{"formula": "MnFe3", "sg": "C2/m", "xc": "RPBE", "net spin moment [μB per atom]": 0.0}
{"formula": "Co10 Ni1 Pd5", "sg": "Pm, No. 6", "xc": "DFT (PBEsol)", "net spin moment [μB per atom]": 1.3}
{"formula": "Ce1 H3 O3", "sg": "P6₃/m, No. 176", "xc": "LAK", "net spin moment [μB per atom]": 0.1}
{"formula": "CePtSi2", "sg": "Cmcm", "case": "-0.5% biaxial strain in the (100) plane", "xc": "DFT (PBE)", "net spin moment [μB per atom]": 0.1}
{"formula": "As1 Mn9 Mo4", "sg": "P6₃/mmc, No. 194", "xc": "DFT (PBE)", "net spin moment [μB per atom]": 1.7}
{"formula": "Nb1 S8 Ta2 V1", "sg": "Pmmm, No. 47", "case": "(001) in-plane biaxial strain of -1%", "xc": "DFT (PBEsol)", "net spin moment [μB per atom]": 0.1}
{"formula": "vanadium diselenide", "sg": "P3̄m1, No. 164", "case": "shear strain of +2.25% between the [112̄0] and [11̄00] directions", "xc": "PBE+D3(BJ)", "net spin moment [μB per atom]": 0.0}
{"formula": "Mn2GaAl", "sg": "Pmmm", "case": "spins alternating (100) planes", "xc": "DFT (PBE)", "net spin moment [μB per atom]": 0.0}
{"formula": "Al1 Co1 O6 Sr3", "sg": "R3̄c, No. 167", "xc": "PBE+U", "net spin moment [μB per atom]": 0.0}
{"formula": "MgCu2-type Be₂Ti", "case": "P = 9 GPa", "xc": "r2SCAN meta-GGA", "net spin moment [μB per atom]": 0.4}
{"formula": "Fe1 H2 Zr1", "sg": "Cmcm, No. 63", "xc": "DFT (PBEsol)", "net spin moment [μB per atom]": 0.0}
{"formula": "Cr1 N2 Nb1", "sg": "P6̄m2, No. 187", "case": "AFM, alternating (101̄0) planes", "xc": "DFT (PBE)", "net spin moment [μB per atom]": 0.0}
{"formula": "FePtNi6", "sg": "Cmcm", "xc": "WC", "net spin moment [μB per atom]": 0.8}
{"formula": "VSnS4", "case": "sheet, on the lattice of VSnSe4", "xc": "DFT (PBEsol)", "remark": "doubtful", "net spin moment [μB per atom]": 0.1}
{"formula": "Co1 Fe2 Pd1", "sg": "P4/mmm, No. 123", "case": "biaxially strained by -3.6% in the (001) plane, cell otherwise fixed", "xc": "DFT (PBE)", "net spin moment [μB per atom]": 1.8}
{"formula": "Cr2 O6 Os1", "sg": "P4₂/mnm, No. 136", "xc": "PBE+U", "net spin moment [μB per atom]": 0.0}
{"formula": "As4 Co8 Ni4 P1", "sg": "I4/m, No. 87", "xc": "DFT (PBE)", "net spin moment [μB per atom]": 0.0}
{"formula": "spinel ZnCr2S4", "sg": "Fd-3m", "case": "-1.5% uniaxial strain along [001]", "xc": "DFT-LDA", "net spin moment [μB per atom]": 0.9, "experimental value": "unstrained ZnCr2S4 (Fd-3m): saturation moment per atom = 0.8571 μB (single crystal, in a saturating field, 1.5 K, pulsed-field magnetisation)"}
{"formula": "rhodochrosite (manganese carbonate)", "sg": "R3̄c, No. 167", "case": "(101̄0) in-plane biaxial strain of +1%", "xc": "DFT (PBE)", "net spin moment [μB per atom]": 0.0}
{"formula": "potassium tetrafluoromanganate(II)", "sg": "I4/mmm, No. 139", "xc": "AM05", "net spin moment [μB per atom]": 0.7}
{"formula": "Co1 Fe1 Ge1 V1", "sg": "F4̄3m, No. 216", "xc": "LAK", "remark": "doubtful", "net spin moment [μB per atom]": 0.5, "experimental value": "Co1 Fe1 Ge1 V1 (alloy, Im-3m): saturation moment per atom = 0.4481 μB (100 K, magnetization isotherm to 3 T)"}
{"formula": "KRbFe4As4", "sg": "Cmmm", "xc": "DFT (PBE)", "net spin moment [μB per atom]": 0.3}
{"formula": "Al1 Bi2 Fe1 O6", "sg": "Pmm2, No. 25", "case": "biaxially strained by +2% in the (001) plane, cell otherwise fixed", "xc": "rev-vdW-DF2", "remark": "not the ground state", "net spin moment [μB per atom]": 0.5}
{"formula": "B4 Fe3 Nd1", "sg": "Pm, No. 6", "xc": "DFT (PBE)", "net spin moment [μB per atom]": 0.8}